{"formula": "SrCaAuBi", "sg": "F-43m", "xc": "PET-OMAD-S (machine-learned potential)", "remark": "without LO-TO splitting", "highest zone-center phonon frequency [cm⁻¹]": 150}
{"formula": "InGaPSb", "sg": "R3m, rhombohedral", "case": "on the lattice of InGaAsSb", "xc": "DFT (r2SCAN)", "lowest optical phonon at the zone centre (negative if imaginary) [cm⁻¹]": 34.65}
{"formula": "GaAl3N2As2", "sg": "P3m1, trigonal", "case": "on the lattice of GaAl3N2P2", "xc": "sX-LDA", "calculated band gap [eV]": 0.0}
{"formula": "In7N3Sb4", "sg": "R3, rhombohedral", "xc": "PET-OMat-S (machine-learned potential)", "shear modulus (Hill average) [GPa]": 24.70, "Young's modulus (Hill average) [GPa]": 64.90, "elastic constant C11 [GPa]": 95.08, "elastic constant C12 [GPa]": 36.51, "elastic constant C13 [GPa]": 38.45, "elastic constant C33 [GPa]": 106.0}
{"formula": "Ga5AlAs2Sb4", "sg": "P3m1, trigonal", "xc": "DFT (PBEsol)", "bulk modulus [GPa]": 56}
{"formula": "MoVW2", "sg": "F-43m, cubic", "xc": "HSEsol", "calculated band gap [eV]": 0.0}
{"formula": "CaRu2Sb2", "sg": "I4/mmm", "case": "on the lattice of LaRu2Sb2", "xc": "HSEsol", "lowest optical phonon at the zone centre (negative if imaginary) [cm⁻¹]": 109.7}
{"formula": "Rb2K2Au4Se3S", "sg": "Imm2, orthorhombic", "xc": "DFT (r2SCAN)", "density [g/cm³]": 5.836, "mean distance to the nearest neighbour [Å]": 2.721, "lattice constant a [Å]": 6.647, "lattice constant b [Å]": 13.57, "lattice constant c [Å]": 8.242, "mean distance from Se to its 2 nearest neighbours [Å]": 2.436}
{"formula": "TlGaO2Cl2", "sg": "C2/c, monoclinic", "xc": "HSE06+D3(BJ)", "formation energy [eV per atom]": -1.2}
{"formula": "EuMn2P2", "sg": "P-3m1, trigonal", "case": "on the lattice of EuMn2As2", "experimental value": "unstrained EuMn2P2 (trigonal CaAl2Si2-type, P-3m1): band gap = 0.68 eV (single crystal, 300 K, FTIR transmission)", "xc": "HSE12s", "remark": "doubtful", "calculated band gap [eV]": 0.5}
{"formula": "AuCuIn2Te4", "sg": "I-4, tetragonal", "xc": "DFT (PBEsol)", "elastic constant C44 [GPa]": 25.40, "Poisson's ratio (Hill average)": 0.340, "longitudinal speed of sound in a polycrystal [km/s]": 3.345, "transverse speed of sound in a polycrystal [km/s]": 1.649, "elastic Debye temperature [K]": 175.4}
{"formula": "ordered Cd0.5Hg0.5S", "sg": "P-4m2, tetragonal", "case": "at 2 GPa", "xc": "hybrid DFT (HSE06)", "calculated smallest direct gap [eV]": 1.204}
{"formula": "HfV5C3N3", "sg": "P3m1, trigonal", "xc": "DFT (PBEsol)", "bulk modulus [GPa]": 307}
{"formula": "Cu3V2O8", "sg": "P-1, triclinic", "experimental value": "volume = 11.98 Å³/atom (diffraction)", "xc": "CHGNet 0.3.0 (machine-learned potential)", "volume [Å³ per atom]": 13}
{"formula": "Mo2Pd5Ir", "sg": "Amm2, orthorhombic", "case": "+3.38% shear strain between [100] and [001]", "xc": "DFT (PBEsol)", "calculated band gap [eV]": 0.0}
{"formula": "PbGe7", "sg": "P-4m2, tetragonal", "xc": "DFT (PBEsol)", "calculated band gap [eV]": 0.0}
{"formula": "Ga3Al2N4P", "sg": "R3m, rhombohedral", "xc": "DFT (PBEsol)", "lowest optical phonon at the zone centre (negative if imaginary) [cm⁻¹]": 63.78}
{"formula": "Cu2FeI4", "sg": "I-42m, tetragonal", "xc": "r2SCAN+rVV10", "formation energy [eV per atom]": -0.5}
{"formula": "Sc2SnSe4", "sg": "Fd-3m", "xc": "DFT (PBEsol)", "lowest optical phonon at the zone centre (negative if imaginary) [cm⁻¹]": 56.94, "birefringence (extraordinary less ordinary index)": 0.000}
{"formula": "In3SbSe2", "sg": "I4/mmm, tetragonal", "case": "+2.4% uniaxial strain along [110]", "xc": "MACE-MPA-0 (machine-learned potential)", "energy relative to the unstrained cell [meV/atom]": 3.209, "uniaxial stress, positive in tension [GPa]": 1.524}
{"formula": "Hf2N2Se", "sg": "Immm", "xc": "DFT (LDA)", "hole mass (harmonic mean over directions) [m_e]": 0.271, "shear modulus (Hill average) [GPa]": 65.34, "Young's modulus (Hill average) [GPa]": 169.9, "energy relative to the P63/mmc structure [meV/atom]": 83.48, "Poisson's ratio (Hill average)": 0.300}
{"formula": "Ga2AlN2As", "sg": "Cm, monoclinic", "xc": "PET-OMAD-S (machine-learned potential)", "volume [Å³ per atom]": 14}
{"formula": "BaPt2Li4", "sg": "I4/mmm, tetragonal", "xc": "mBEEF", "formation energy [eV per atom]": -0.4}
{"formula": "Ca3N2", "sg": "P-3m1", "case": "+1.2% biaxial strain in the (10-10) plane", "experimental value": "unstrained Ca3N2 (α, anti-bixbyite, Ia-3): band gap = 1.55 eV", "xc": "hybrid DFT (HSE06)", "calculated band gap [eV]": 2.6}